Simulation summary

r2SCAN+SOC run on W7Mo [Im-3m], neutral W vacancy (next to 2 Mo and 6 W), 32-atom cell finished: electronic density of states near the Fermi level (within about 0.4 eV) = 0.438 states/eV per atom
BEEF-vdW run on ZrSiO4 [I41/amd], Ag substituting for Zr, 1 in 6 (remark: doubtful: it includes the strain energy of another functional's geometry) finished: ΔE_sub = 13.96 eV
DFT (r2SCAN) run on barium orthovanadate [R-3m] finished: lattice constant a = 5.793 angstrom, c = 21.34 angstrom [measured: a = 5.791, c = 21.321 Å (diffraction)]
r2SCAN+D3(BJ) run on ordered Hf0.5Zr0.5N [P-6m2], Nb_Hf, 1/9 substitution finished: electronic density of states near the Fermi level (within about 0.4 eV) = 0.257 states/eV per atom